Compound	Space group	Case	Functional	Remark	Result	experiment
AlNiGe	F$\bar{4}$3m, cubic	-	MACE-MPA-0 (machine-learned potential)	-	enthalpy of formation -0.42 eV atom⁻¹	-
BiFePb$_2$O$_6$	C2/m, monoclinic	(010)-oriented surface, film thickness 5.7 Å	HSE06	not the ground state	VBM depth below vacuum 6.38 eV	-
PtGe2	Pnnm	(110) surface, 8.5 Å film	r2SCAN	-	avg. NN distance r$_{NN}$ 2.503 Å; vertical distance between the film's topmost and bottommost nuclei 6.978 Å; smallest interatomic separation 2.448 Å	-
Pd$_5$ScSi	P4/mmm, tetragonal	$\mathrm{Ni_{Si}}$ defect, site fraction 1/4	PBEsol	-	ΔE$_{sub}$ 3.90 eV	-
CoLaSb$_2$	P4/nmm, tetragonal	(100)-oriented surface, film thickness 8.7 Å	r2SCAN	-	average DOS within approximately ±0.2 eV of the Fermi level 0.394 states/eV per atom; spin polarisation of the electronic states near the Fermi level 2.25 %; maximum spin magnetic moment on a single atom 1.289 μB	-
orthorhombic SiSe$_2$	-	$\mathrm{Mg_{Si}}$ defect, site fraction 1/12	r²SCANh	-	computed width of the largest electronic gap close to E$_F$ 2.070 eV; total spin magnetic moment of the cell 1.978 μB; maximum spin magnetic moment on a single atom 0.210 μB	undoped SiSe2 (phase not stated): band gap 2.4 eV
GaRu$_2$W	P4/mmm, tetragonal	(110)-oriented surface, film thickness 8.4 Å	r2SCAN	-	average DOS within approximately ±0.2 eV of the Fermi level 0.689 states/eV per atom	-
Ba$_3$NF$_3$	P2$_1$/m, monoclinic	-	r2SCAN	-	smallest interatomic separation 2.580 Å	-
Ta2NbP3	R32	(10-10) surface, 8.2 Å film	PBEsol	-	computed band gap 0.00 eV	-
Ag$_2$O$_3$	Fdd2, orthorhombic	$\mathrm{Pb_{Ag}}$ defect, site fraction 1/12	PET-OMat-S (machine-learned potential)	-	ΔE$_{sub}$ -2.53 eV	-
SnAg	I4/m, tetragonal	-	r2SCAN	-	enthalpy of formation 0.12 eV atom⁻¹	-
NbIrCuAl	F-43m	(110) surface, 4.3 Å film	r2SCAN	-	computed band gap 0.00 eV	-
Al$_9$FeMg$_3$Si$_5$	P31m, trigonal	$\mathrm{As_{Si}}$ defect (site 2 of 2), site fraction 1/15	r2SCAN	-	lattice parameter a 6.590 Å; c-axis length 7.857 Å; avg. dopant–NN distance (9 neighbors) 2.801 Å; change in cell volume per atom 0.305 %	-
Ni4AuAl3	P4/mmm	Pb substituting for Al (site 1 of 3), 1 in 12	HSE12s	-	average DOS within approximately ±0.4 eV of the Fermi level 0.331 states/eV per atom	-
stannite-type SnZnAg$_2$S$_4$	-	-	r2SCAN	-	lattice parameter a 5.484 Å; c-axis length 12.20 Å	a = 5.786, c = 10.829 Å (pirquitasite, stannite type)
Ti2TaNbC4	P4mm	(110) surface, 8.8 Å film	GAM	-	average DOS within approximately ±0.2 eV of the Fermi level 0.218 states/eV per atom	-
Zn$_3$RhCa$_3$	P$\bar{1}$, triclinic	neutral $\mathrm{V_{Ca}}$ defect (7-fold site), supercell size: 28 atoms	HSE06	-	average DOS within approximately ±0.4 eV of the Fermi level 0.432 states/eV per atom	-
MgScHfFe	P4mm	neutral Hf-on-Fe antisite, 32-atom cell, from the pure elements	PBEsol	-	E$_f$ 2.11 eV	-
ordered Ge$_{0.8}$Si$_{0.2}$	Cm, monoclinic	neutral $\mathrm{V_{Ge}}$ defect (site 2 of 8), in the germanium-rich limit, using a cell of 50 atoms	HSE06	doubtful: it includes the strain energy of another functional's geometry	E$_f$ 3.47 eV	-
YLaO$_2$Te	I4mm, tetragonal	-	PBEsol	-	directionally averaged hole effective mass (harmonic mean) 0.457 mₑ; Hill shear modulus 35.99 GPa; Young's modulus (Voigt–Reuss–Hill average) 93.80 GPa; C11 172.3 GPa; C12 43.56 GPa	-
CuSiO3	Pmma	-	r²SCAN+D3(BJ)	not the ground state	lattice parameter a 8.610 Å; unit-cell parameter b 2.832 Å; c-axis length 4.598 Å	a = 8.774, b = 2.833, c = 4.636 Å (orthorhombic, CuGeO3 type, powder, standard setting, X-ray diffraction, on the paper's own axes)
CuY$_6$Se$_3$S$_2$	C2/m, monoclinic	$\mathrm{N_{S}}$ defect, site fraction 1/8	SG4	doubtful: it includes the strain energy of another functional's geometry	ΔE$_{sub}$ 1.37 eV	-
Nb$_4$Sr$_4$BaO$_{15}$	P3m1, trigonal	-	HSE06	-	volume per atom 13.5 Å³ per atom	-
GaPd$_6$Zr	P4/mmm, tetragonal	-	rev-vdW-DF2	-	average DOS within approximately ±0.4 eV of the Fermi level 0.460 states/eV per atom	-